Task: estimate the isotropic Eliashberg theory in PBEsol result for LaIrGe in I41md.
Answer: superconducting Tc within the isotropic approximation to Eliashberg theory 2.0 K
Experimentally, it has a superconducting temperature of 1.64 K (tI12 (LaPtSi)).

Task: estimate the r²SCAN result for lithium strontium orthosilicate in P3121.
Answer: largest squared coupling factor of the longitudinal thickness mode 0.3 %, highest longitudinal piezoelectric charge constant 1.7 pC/N, highest longitudinal piezoelectric stress constant 0.19 C/m2, maximum effective transverse piezoelectric coefficient e31,f 0.26 C/m2, maximum piezoelectric voltage constant g33 24.0 mV m/N and highest thin-film figure of merit for energy harvesting (e31,f²/ε) 1.0 GPa

Q: What does r²SCAN give for CsSn(CO3)F in P-6m2?
A: The r2SCAN-calculated ε_inf is 3.56.

Task: estimate the Boltzmann equation in PET-MAD, on a structure that the potential relaxed and DFT didn't result for Ra3SnS in Pnma (temperature: 300).
Answer: relative coherence contribution to the lattice thermal conductivity at 300 K (BTE, machine-learned potential) 19 %, four-phonon scattering rate normalized to the total rate for heat-carrying phonons at 300 K (BTE with MLP force constants) 18 % and MFP below which phonons contribute 50% of κ_lat at 300 K (ML potential, BTE) 18.8 nm

Task: estimate the r²SCAN result for Lu2SiO4(CN2) in Pnma.
Answer: ΔEf -2.5 eV atom⁻¹

Q: What does r²SCAN give for beryllium sulfide in Pm-3n?
A: The total magnetic moment per atom is 0.0 Bohr magnetons per atom.

Q: What does PET-OMat give for yttrium sulfide in R-3c?
A: The thermal pressure coefficient at 300 K from a machine-learning potential is 1.81 MPa/K.

Q: What does r²SCAN give for LuSbO4 in C2/c?
A: The ΔEf is -2.6 eV atom⁻¹.

Task: estimate the HSE06 result for Ca6SnN2Se in P4/mmm.
Answer: calculated bandgap energy 0.7 eV

Task: estimate the r²SCAN result for KLi2Br3 in Cmc21.
Answer: low-frequency dielectric constant 5

Task: estimate the HSE06 result for CaThN2 in I41/amd.
Answer: calculated bandgap energy 1.9 eV

Task: estimate the r²SCAN result for copper niobium sulfide in I-42m.
Answer: mean atomic volume 19 Å3/atom
When Cu3NbS4 (P-43m) is measured, the volume is 20.80 Å³/atom (294 K, diffraction).